| compound | space group | method | remark | E$_{form}$ [eV/atom] | measured |
|---|---|---|---|---|---|
| tetragonal Al$_2$Ni intermetallic | I4/mcm | r2SCAN | - | -0.48 | - |
| Rb4ZrTiBi4 | I222 | LDA | doubtful: it includes the strain energy of another functional's geometry | -0.29 | - |
| HfZrAl4 | F-43m | LDA | - | -0.50 | - |
| tetragonal iridium nickel tin carbide Ir$_2$Ni$_4$Sn$_2$C | P4/mmm | PBEsol | - | -0.08 | - |
| Zr10PdPt | C2/m | PBEsol | - | -0.27 | - |
| trigonal hafnium nickel silicide Hf$_2$Ni$_3$Si$_4$ | P$\bar{3}$m1 | N12 | - | -0.49 | - |
| monoclinic platinum palladium selenide Pt$_5$PdSe$_{12}$ | C2/m | r2SCAN-L | doubtful: it includes the strain energy of another functional's geometry | -0.38 | - |
| orthorhombic AsBGaP | Pmm2 | HSE06 | doubtful: it includes the strain energy of another functional's geometry | -0.16 | - |
| Hf3WCo2Ge3 | Amm2 | r2SCAN | - | -0.53 | - |
| HgZn4SSe4 | R3m | LDA | doubtful: it includes the strain energy of another functional's geometry | -0.50 | - |
| BaScRhO6 | P312 | PBEsol | - | -1.75 | - |
| tetragonal Pd$_8$CuAuIn$_6$ intermetallic | I4/mmm | SevenNet-l3i5 (machine-learned potential) | - | -0.45 | - |
| hexagonal hafnium zirconium iron antimonide Hf$_3$Zr$_3$FeSb$_2$ | P$\bar{6}$2m | PBEsol | - | -0.57 | - |
| InB3N4 | R3m | LDA | doubtful: it includes the strain energy of another functional's geometry | -0.63 | - |
| PtTe2 | P-3m1 | LDA | doubtful: it includes the strain energy of another functional's geometry | -0.42 | formation enthalpy -81 kJ/mol (powder, 298.15 K, calorimetry) |
| orthorhombic copper cadmium scandium telluride CuCd$_2$ScTe$_4$ | Ama2 | r2SCAN | - | -0.65 | - |